DFT results

| compound | space group | system | experimental value | method | remark | magnetization M [μB per atom] |
|---|---|---|---|---|---|---|
| stannite-type Cu₂CoSnSe₄ | - | - | - | DFT (PBEsol) | - | 0.31 |
| Fe₃CoPdMn intermetallic | P3m1, #156 | at 20 GPa | - | DFT (r2SCAN) | - | 2.30 |
| iron boride (Fe₃B) | I4̄2m, #121 | ε_biax = -3.6% in the (100) plane | - | DFT-LDA | - | 0.99 |
| titanium iron cobalt germanide (TiFeCoGe) | F4̄3m, #216 | lattice fixed to that of CrFeCoGe | - | DFT (r2SCAN) | - | 0.25 |
| MnFe₁₁Ir₄ intermetallic | Pm3̄m, #221 | +1.6% equibiaxial strain in (001), other strain components zero | - | OFR2 | - | 2.25 |
| VPd6In | P4/mmm | at 10 GPa | - | hybrid DFT (HSE06) | - | 0.12 |
| NpOSe | P4/nmm, #129 | - | - | optB88-vdW+U | doubtful: the cells may be in different spin or electronic states, so their differences needn't come from the stated change | 1.04 |
| L11 PtCo | - | - | PtCo (P4/mmm): net moment = 1.2 μB/atom | DFT-LDA | - | 1.03 |
| FeZr₂Ga₂ intermetallic | P4/mbm, #127 | - | - | optB88-vdW | - | 0.22 |
| sodium manganese antimonide (NaMnSb₂) | P4/nmm, #129 | - | - | DFT (r2SCAN) | - | 0.00 |
| CaFeTeO₆ | P312, #149 | collinear up-up-down state | - | LDA+U | - | 0.15 |
| barium vanadium manganese phosphide (BaVMnP₂) | I4̄m2, #119 | ε_biax = -2.25% in the (001) plane | - | MGGAC | doubtful | 0.36 |
| cesium thallium ruthenium bromide (CsTlRuBr₆) | P4₂/mmc, #131 | - | - | DFT (r2SCAN) | - | 0.22 |
| MnAsS4 | C2/m | spins 120° spiral | - | rev-vdW-DF2 | - | 0.00 |
| MnMo₇ intermetallic | P4/mmm, #123 | ε_biax = +1.6% in the (100) plane | - | DFT (r2SCAN) | - | 0.27 |
| Y2MnS4 | Fd-3m | +3% uniaxial strain along [001], other dimensions held | - | DFT (PBEsol) | - | 0.71 |
| CuS₂O₇ | P1̄, #2 | at 3 GPa | - | PBEsol+SOC | - | 0.10 |
| YLuTi2O6 | P-3m1 | on the lattice of YLuAl2O6 | - | hybrid DFT (HSE06) | doubtful: a missing or small moment may come from starting with too little spin, or none | 0.00 |
| vanadium telluride (VTe₂) | P3̄m1, #164 | - | - | hybrid DFT (HSE06) | - | 0.51 |
| RuF2I2 | Cmmm | - | - | r2SCAN+rVV10 | - | 0.00 |
| La3FeO6 | Cmc21 | spins alternating (001) planes | - | WC | - | 0.00 |
| FeNi3Pt4 | I4/mmm | - | - | DFT (r2SCAN) | - | 0.94 |
| CsCrS₂O₈ | P3̄, #147 | - | saturation moment per atom = 0.25 μB (powder, 1.8 K, magnetisation against field) | PBEsol+U | - | 0.25 |
| D03 Mn₃Si | - | - | - | DFT (r2SCAN) | - | 1.77 |
| iron germanide (Fe₁₃Ge₃) | Pm3̄m, #221 | uniaxial [110] strain of +0.75% | - | DFT (PBEsol) | - | 1.55 |
| barium strontium ruthenium oxide (BaSrRu₂O₆) | Imm2, #44 | - | - | DFT (PBEsol) | - | 0.33 |
| Ru₅Rh₃ intermetallic | Im3̄m, #229 | lattice fixed to that of Ru₅Co₃ | - | DFT (PBEsol) | doubtful | 0.13 |
| Gd3Pt2AuIn3 | P-62m | - | - | PBEsol+SOC | - | 2.35 |
| plutonium bismuth phosphide (Pu₄BiP₃) | Pm3̄m, #221 | - | - | rVV10 | - | 2.50 |
| Co3Si | P63/mmc | - | - | OFR2 | - | 0.81 |
| Fe₇Mn intermetallic | Pmmm, #47 | - | - | DFT (r2SCAN) | - | 2.78 |
| V9O17 | P-1 | +1.5% biaxial strain in the (001) plane | - | DFT-LDA | - | 0.42 |